Simulation summary

[r2SCAN+U] LiNbO3-type GaFeO3 (R3c, no. 161): magnetic moment = 0.00 μB per atom; vs expt.: GaFeO3 (orthorhombic Pc2_1n, Pna21): saturation moment per atom = 0.09 μB (ceramic, 5 K, vibrating sample magnetometry)
[r2SCAN] Ti11CrGa6 (P-62m): highest vibration at Γ, without the longitudinal shift = 299 cm⁻¹
[r2SCAN] Ni3Co2La (Pmma, no. 51): largest atomic moment = 1.74 μB, magnetisation = 0.57 T, size of the spin polarisation at Fermi level = 47 %, lead of parallel spins over the best other order = 27 meV per magnetic atom
[r2SCAN] Al2Mn5Nb3 (I4/m, no. 87): shear modulus = 61 GPa, Young's modulus = 155 GPa